Computed values

When barium metaniobate (BaNb$_{2}$O$_{6}$) (space group P$\bar{1}$, no. 2) is calculated with r²SCAN, the modulus of rigidity (G) is 30 GPa and the modulus of elasticity in tension is 82 GPa.
We ran r²SCAN on RbYPt4 (space group R-3m) and found that its heat of formation is -0.72 eV per atom.
We ran r²SCAN on a ScNi$_{3}$(100) slab (space group P4$_{1}$2$_{1}$2, no. 92) and found that its surface energy σ is 2.08 J m⁻².
When an Ag$_{3}$Cu$_{4}$O$_{8}$(20$\bar{1}$) slab (space group P$\bar{1}$, no. 2) is calculated with r²SCAN, the work function is 5.53 eV.
We ran GW (G0W0@r2SCAN) on lithium metaaluminate (LiAlO$_{2}$) (space group Pmmn, no. 59) and found that its computed energy band gap is 9.72 eV.
We ran r2SCAN+rVV10 on Ac$_{2}$O$_{2}$S (space group P$\bar{3}$m1, no. 164) and found that its net spin moment is 0.00 μB per atom.
We ran the study of a defect (r2SCAN, against HSE06's band edges) on Mg on Ga's site in CdZn2Ga4Ge3N10 (space group P21) and found that its E$_{form}$ (mid-gap Fermi level, growth conditions favoring the defect) is 1.40 eV.
We ran r²SCAN on CuSc2Ti8N8 (space group C2) and found that its heat of formation is -1.61 eV per atom.
When Ta$_{4}$InGaSnC$_{2}$ (space group P3m1, no. 156) is calculated with r²SCAN, the heat of formation is -0.43 eV per atom.
We ran HSE on SrLaAsS (space group R3m, no. 160) and found that its computed minimum direct band gap is 1.59 eV.
We ran r²SCAN on LiLu$_{2}$CuSe$_{4}$ (space group P2$_{1}$/c, no. 14) and found that its volume per atom is 22.9 Å³ per atom.
When hexagonal dysprosium(III) oxide is calculated with r²SCAN, the modulus of rigidity (G) is 54.5 GPa and the modulus of elasticity in tension is 147 GPa. In experiments on Dy2O3 (Ia-3), the Young's modulus is 170.5 GPa (ceramic, pore-free). In experiments on Dy2O3 (Mn2O3 type, Ia-3), the shear modulus is 64.4 GPa (polycrystal, 298 K, resonance).
When TiAl$_{12}$ (space group P6$_{3}$/m, no. 176) is calculated with r²SCAN, the K$_{0}$ is 94 GPa.
When Mg2PCl (space group I-42d) is calculated with r²SCAN, the volume per atom is 24.9 Å³ per atom.
When SrHf2O5 (space group Amm2) is calculated with r²SCAN, the crystal density is 7.94 g/cm^3 and the cohesive energy per atom is 7.20 eV per atom.
When the (010) surface plane of copper(II) tantalate (CuTa$_{2}$O$_{6}$) (space group Immm, no. 71) is calculated with r2SCAN+U, the surface energy σ is 0.76 J m⁻².
We ran r2SCAN+rVV10 on LaGe$_{30}$MoTe$_{32}$ (space group R3m, no. 160) and found that its crystal density is 6.16 g/cm^3, its energy above the convex hull of competing phases is 89 meV/atom, its cohesive energy per atom is 3.38 eV per atom and its Fermi-level density of states is 0.17 per eV per atom.
When AlGeTe (space group P3m1, no. 156) is calculated with r2SCAN+rVV10, the computed energy band gap is 0.29 eV.
When NaAlTeS (space group C2/c) is calculated with HSE, the computed energy band gap is 2.97 eV.
When the (211) surface of VW (space group Fd-3m) is calculated with GGA-PBEsol, the work function is 4.17 eV.
When tin(II) sulfide (SnS) (space group P2$_{1}$3, no. 198) (spin-restricted) is calculated with r2SCAN+rVV10, the computed energy band gap is 1.84 eV. When SnS (orthorhombic (GeS-type, Pnma)) is measured, the band gap is 1.16 eV (single crystal, 20 K, x-polarised optical absorption).
When LiSr4B3N6 (space group Im-3m) is calculated with r2SCAN+rVV10, the modulus of rigidity (G) is 44 GPa and the modulus of elasticity in tension is 112 GPa.
We ran r²SCAN on LaCuAl$_{3}$ (space group C2/m, no. 12) and found that its modulus of rigidity (G) is 50 GPa and its modulus of elasticity in tension is 125 GPa.
When Hf$_{3}$NiPt$_{2}$ (space group Cmcm, no. 63) is calculated with r²SCAN, the net spin moment is 0.00 μB per atom.
When the (100) surface of HfMo2N4 (space group Pnnm) is calculated with r²SCAN, the work function is 4.70 eV.
We ran r²SCAN on Y$_{9}$Zr$_{10}$N$_{20}$ (space group R$\bar{3}$m, no. 166) and found that its volume per atom is 13.2 Å³ per atom.
When a Mn$_{8}$Co$_{13}$Sb$_{8}$(0001) slab (space group R3m, no. 160) is calculated with r²SCAN, the surface energy σ is 1.39 J m⁻².
When rock-salt barium monoxide (space group Fm$\bar{3}$m, no. 225) is calculated with HSE, the heat of formation is -2.56 eV per atom. Experimentally, it has a formation enthalpy of -548 kJ/mol (quoted experimental value).
We ran r²SCAN on the (101) surface of Be3P2 (space group P-4m2) and found that its surface energy σ is 0.81 J m⁻².
When Cd$_{4}$Ta$_{3}$SbO$_{14}$ (space group R$\bar{3}$m, no. 166) is calculated with r²SCAN, the crystal density is 7.97 g/cm^3, the energy above the convex hull of competing phases is -4 meV/atom and the cohesive energy per atom is 5.47 eV per atom.
We ran r²SCAN on a MgMo$_{5}$Zn$_{4}$Al$_{10}$(121) slab (space group I4/m, no. 87) and found that its surface energy σ is 2.10 J m⁻².
When the (102) surface of SrCa2SiO5 (space group P21/c) is calculated with r²SCAN, the r2SCAN-calculated energy of nondissociative adsorption of CH$_{4}$ is -0.24 eV.